C14 ZrAl2 (P6_3/mmc) was studied in PBEsol, where its E_form equals -0.55 eV per atom. In the lab, it shows a formation enthalpy of -168.9 kJ/mol (C14 Laves, MgZn2 type (hP12), 298 K, solution calorimetry in liquid Al).
Within r2SCAN, Ba3MoS6 (P1) is found to have an E_form of -1.70 eV per atom.
LiMgVO4 (Cmcm) was studied in r2SCAN, where its E_form equals -2.73 eV per atom.
Within r²SCAN+U, Ba2Ni2O5 (R-3m) is found to have an E_form of -1.80 eV per atom.
BiCuInSe4 (P2_1/m) was studied in r²SCAN+rVV10, where its E_form equals -0.37 eV per atom.
ScMo(BO3)2 (C2/c) was studied in r2SCAN, where its E_form equals -2.72 eV per atom.
Within r2SCAN, MgTa2O4 (Pbcn) (no spin) is found to have an E_form of -2.72 eV per atom.
ScAlP (Pnma) was studied in r²SCAN+rVV10, where its E_form equals -0.86 eV per atom.
Within r2SCAN, TaMoC (C2/m) is found to have an E_form of -0.41 eV per atom.
BiAuSc2O6 (Imm2) was studied in r²SCAN+rVV10, where its E_form equals -2.33 eV per atom.
FeIn2Al2O6N (P6_3mc) was studied in r²SCAN+U, where its E_form equals -2.15 eV per atom.
Pt2NiIn (I4/mmm) was studied in r2SCAN, where its E_form equals -0.36 eV per atom.
Ta5N3 (P321) was studied in r2SCAN, where its E_form equals -1.06 eV per atom.
Within r²SCAN+rVV10, Mo3As5 (C2/m) is found to have an E_form of -0.27 eV per atom.
BaRuI6 (P-1) was studied in r2SCAN, where its E_form equals -0.84 eV per atom.
Mn2PtAl (Pmn21) was studied in r2SCAN, where its E_form equals -0.64 eV per atom.